DFT results

Crystal & Space group & Functional & Volume [Å³/atom] & observed \\
\hline
C₈H₁₂Cl₄N₄O₂V₂ & #2 & r²SCAN+D3(BJ) & 13 & volume 13.76 Å³/atom (120 K, diffraction) \\